DFT results

When MoVB<sub>2</sub> (I4<sub>1</sub>md, No. 109) is calculated with MACE-MPA-0 (machine-learned potential), the bulk modulus is 291 GPa.

When 2H-CuAlO2 (P63/mmc) is calculated with revPBE, the computed smallest direct gap is 2.598 eV.

Experiment gives RbNbO3 (Amm2) a volume of 13.63 Å³/atom (300 K, diffraction). When perovskite-type rubidium niobate (Amm2, No. 38) is calculated with PET-MAD-S 1.6 (machine-learned potential), the volume is 13.9 Å³/atom.

When Al<sub>3</sub>Se<sub>2</sub>S (Cm, No. 8) is calculated with HSE06@PBE, the computed band gap is 1.91 eV.

We ran mBJ on In4PAs2Sb (Pmm2) and found that its electron effective mass is 0.05 m_e.

When cubic calcium zirconium oxide (Pm-3m, No. 221) (under 3 GPa pressure) is calculated with r2SCAN meta-GGA, the electron effective mass is 0.52 m_e.

We ran rev-vdW-DF2 on Sn<sub>3</sub>CdO<sub>4</sub> (C2/m, No. 12) ((001) biaxial strain, ε = +2.4%) and found that its energy relative to the unstrained cell is 6.942 meV/atom and its mean in-plane stress, positive in tension is 2.825 GPa.

When a freestanding sheet of BiInSe<sub>2</sub>Te (in-plane strain: +0.5%, biaxial) is calculated with DFT (PBE) (remark: doubtful), the electron affinity is 4.55 eV.

We ran DFT (PBEsol) on Ta2MoVC4 (C2/m) (-1% biaxial strain in the (001) plane) and found that its computed band gap is 0.00 eV.

We ran GFN1-xTB (tight binding) on Bi8Se3Te (P3m1) (remark: doubtful: it relaxed to a cell whose proportions differ from the given one's by over 8%) and found that its volume is 29.2 Å³/atom.

When Si<sub>5</sub>GeN<sub>8</sub> (Cc, No. 9) (under +4.5% shear between [001] and [010]) is calculated with HSE06@PBE, the computed band gap is 5.60 eV.

We ran DFT (PBE) on VGe2Sb (R3m) and found that its density of states within about 0.2 eV of the Fermi level is 0.862 states/eV per atom and its mean Fermi velocity is 2.386 10⁵ m/s.

When Fe<sub>2</sub>PBr (R3m, No. 160) is calculated with SevenNet-l3i5 (machine-learned potential), the lowest optical phonon at the zone centre (negative if imaginary) is 91.34 cm⁻¹.

When CsAu (Pm-3m) (-0.75% uniaxial strain along [111]) is calculated with HSE06 hybrid DFT, the computed smallest direct gap is 1.238 eV.

When CsHgBr<sub>3</sub> (Pm-3m, No. 221) (under 0.5 GPa pressure) is calculated with DFT-LDA, the density of states within about 0.2 eV of the Fermi level is 0.162 states/eV per atom.

We ran PET-OMat-S (machine-learned potential) on CaMnFeP<sub>2</sub> (I-4m2, No. 119) and found that its volume is 14.7 Å³/atom.